In experiments on MgGeN2 (Pna21), the band gap is 4.28 eV (film, optical transmittance). At the AM05 level, magnesium germanium nitride in P3m1, trigonal (remark: doubtful: the gap is so narrow that the bands may be crossed or inverted) shows a computed min. direct gap of 0.095 eV.
According to r²SCAN+rVV10, an atomically thin sheet of GeBi2Te4 in R3m, rhombohedral (layer number N = 1) (remark: doubtful: it includes the strain energy of another functional's geometry) has an enthalpy of formation of -0.13 eV atom⁻¹.